{"formula": "Ca2AgSn", "sg": "Amm2", "xc": "PBE", "ΔE_f [eV per atom]": -0.49}
{"formula": "W4N3", "sg": "I4/mmm", "case": "at 4 GPa", "xc": "SevenNet-l3i5 (machine-learned potential)", "volume per atom [Å3/atom]": 11.2}
{"formula": "MoCu", "sg": "P4/mmm", "xc": "LDA", "softest optical mode frequency at q = 0 (negative if unstable) [1/cm]": 167.5}
{"formula": "low cristobalite (silicon dioxide)", "xc": "SevenNet-0 (machine-learned potential)", "E − E(C2) [meV/atom]": -38.62}
{"formula": "ordered Si0.5Ge0.5", "sg": "Imm2", "case": "+1% biaxial strain in the (010) plane", "xc": "GFN1-xTB (tight binding)", "elastic strain energy [meV/atom]": 2.078, "average in-plane normal stress (+ tensile, − compressive) [GPa]": 1.423}
{"formula": "ordered InP0.5As0.25Sb0.25", "sg": "C2", "xc": "r2SCAN", "remark": "doubtful: the gap is so narrow that the bands may be inverted", "electron effective mass [m_0]": 0.02}
{"formula": "ordered Ta0.5Nb0.5P", "sg": "Imm2", "case": "-3% biaxial strain in the (010) plane, other dimensions held", "xc": "PET-MAD-S 1.6 (machine-learned potential)", "softest optical mode frequency at q = 0 (negative if unstable) [1/cm]": 164.6}
{"formula": "L12 Ni3Ge", "case": "at 8 GPa", "xc": "AM05", "calculated VBM–CBM gap [eV]": 0.00}
{"formula": "ordered HfSn0.5Si0.5O4", "sg": "Pmmm", "xc": "SevenNet-0 (machine-learned potential)", "ΔE_f [eV per atom]": -2.72}
{"formula": "cubic strontium titanium oxide", "xc": "TPSS", "electron effective mass [m_0]": 0.56, "measured": "electron mass 1.5 mₑ (a cyclotron mass, at a low temperature, by quantum oscillations, on electron-doped single crystals)"}
{"formula": "AlScO3", "sg": "P3m1", "xc": "HSE06", "calculated direct band gap [eV]": 5.255}
{"formula": "rutile ZnF2", "sg": "P42/mnm", "case": "+1.6% uniaxial strain along [100]", "xc": "PBEsol", "electron effective mass [m_0]": 0.43}
{"formula": "ordered InP0.75As0.25", "sg": "Cm", "xc": "PW91", "remark": "doubtful: it includes the strain energy of another functional's geometry", "ΔE_f [eV per atom]": -0.26}
{"formula": "Li2HgGeO4", "sg": "C2221", "case": "+1.5% uniaxial strain along [010]", "xc": "SevenNet-0+D3(BJ) (machine-learned potential)", "elastic strain energy [meV/atom]": 0.697, "applied uniaxial stress (σ > 0 for tension) [GPa]": 1.186}
{"formula": "WNbCSi", "sg": "R3m", "case": "+3.6% biaxial strain in the (0001) plane", "xc": "PBEsol", "average DOS within approximately ±0.2 eV of the Fermi level [states/eV per atom]": 0.709, "mean carrier speed at the Fermi energy [10⁵ m/s]": 3.910, "elastic strain energy [meV/atom]": 20.39, "average in-plane normal stress (+ tensile, − compressive) [GPa]": 7.191}
{"formula": "ordered W0.6Mo0.4C", "sg": "Cm", "case": "-0.75% biaxial strain in the (100) plane", "xc": "PBEsol", "average DOS within approximately ±0.2 eV of the Fermi level [states/eV per atom]": 0.176, "elastic strain energy [meV/atom]": 3.162, "average in-plane normal stress (+ tensile, − compressive) [GPa]": -6.540}